DFT results

r2SCAN+D3(BJ) predicts that Mg₃P₂ (magnesium phosphide) [P3̄m1] has a hole mass (harmonic mean over directions) of 0.355 m_e, a shear modulus (Hill average) of 34.01 GPa, a Young's modulus (Hill average) of 87.75 GPa, an elastic constant C11 of 132.0 GPa and an elastic constant C12 of 60.48 GPa. DFT-PBE predicts that Sr2Cu3InO7 [Pmmm] (at 8 GPa) has a lattice constant a of 3.604 Å, a lattice constant b of 3.839 Å, a lattice constant c of 11.23 Å, a density of 6.337 g/cm³, a mean distance to the nearest neighbour of 2.022 Å and a shortest distance from In to its first shell of neighbours of 2.296 Å. DFT (LDA) gives In₄ZnCdO₈ [F4̄3m] a volume of 12.8 Å³/atom. DFT-PBE predicts that CoTiSi [Pnma] (+3% uniaxial strain along [010]) has a volume of 13.2 Å³/atom. DFT-PBE predicts that a freestanding sheet of PtSnS₄ (+2% biaxial strain in its plane) has a mean distance to the nearest neighbour of 2.454 Å, a height between the outermost atoms of 2.747 Å, a shortest distance from S to its first shell of neighbours of 2.417 Å and a longest distance from S to its first shell of neighbours of 2.611 Å. MS2 predicts that Cu2FeSnSe4 [I-42m] has a net magnetic moment of 0.48 μB/atom. WC predicts that WTaS₂Se₂ [P3m1] (-1.5% biaxial strain in the (0001) plane) has a computed band gap of 0.00 eV. PBE+D3(BJ) predicts that TiZr₂SSe₅ [Cm] has a computed band gap of 0.00 eV. DFT-PBEsol gives InAg₅AsO₆ [P312] (+0.5% biaxial strain in the (0001) plane) a density of states within about 0.4 eV of the Fermi level of 0.136 states/eV per atom, an energy relative to the unstrained cell of 0.391 meV/atom and a mean in-plane stress, positive in tension of 1.114 GPa. MACE-MPA-0 (machine-learned potential) predicts that In5PAs2Sb2 [R3m] (-1% biaxial strain in the (0001) plane) has an energy relative to the unstrained cell of 1.824 meV/atom and a mean in-plane stress, positive in tension of -0.935 GPa. AM05 predicts that RuSi2 [Fm-3m] has a computed band gap of 0.00 eV. DFT-PBEsol gives Sn₃Ge₃N₈ [P6̄] (-1% biaxial strain in the (0001) plane) a lattice constant a of 8.329 Å, a lattice constant c of 3.251 Å, a density of 5.832 g/cm³, a mean distance to the nearest neighbour of 1.893 Å, a shortest distance from N to its first shell of neighbours of 1.830 Å and a longest distance from N to its first shell of neighbours of 2.096 Å. PBE0@PBE gives NaLiO [P4/nmm] (-2.4% biaxial strain in the (001) plane) a computed smallest direct gap of 5.911 eV. DFT-PBEsol gives wurtzite indium antimonide [P6₃mc] (-1% biaxial strain in the (0001) plane) a lowest optical phonon at the zone centre (negative if imaginary) of 28.94 cm⁻¹. SCAN predicts that GeSiCSn [Pmm2] (at 12 GPa) has a density of states within about 0.2 eV of the Fermi level of 0.224 states/eV per atom and a mean Fermi velocity of 9.326 10⁵ m/s. PET-OMAD-S+D3(BJ) (machine-learned potential) predicts that YGaAl2N4 [P-42m] has a volume of 12.2 Å³/atom. DFT-r2SCAN gives CoAgGe₂O₆ [C2/c] a net magnetic moment of 0.00 μB/atom. DFT-PBEsol gives Al₂YLaO₆ [I4̄2m] (+3% biaxial strain in the (100) plane, other dimensions held) a mean electron effective mass of 0.68 m_e. TPSS gives PbFe₂SrO₆ [P4/mmm] (remark: doubtful: it includes the strain energy of another functional's geometry) a formation energy of -1.60 eV/atom. DFT-PBEsol gives Hf₂LuNaO₆ [Pmm2] a mean electron effective mass of 0.43 m_e. optB86b-vdW predicts that AlSc₂N₃ [P3̄m1] has a lowest optical phonon at the zone centre (negative if imaginary) of 184.8 cm⁻¹. As measured, unstrained Cr2NaK3O8 (P-3m1) has a volume of 15.96 Å³/atom (diffraction). SevenNet-l3i5 (machine-learned potential) predicts that glaserite-type Cr₂NaK₃O₈ (-3% uniaxial strain along [0001]) has a volume of 16.5 Å³/atom. HSE06+D3(BJ) predicts that Ga₆P₂NAs₃ [P31m] has a computed smallest direct gap of 0.432 eV. DFT (LDA) gives Nb₄CS₃ [P3m1] a formation energy of -0.92 eV/atom.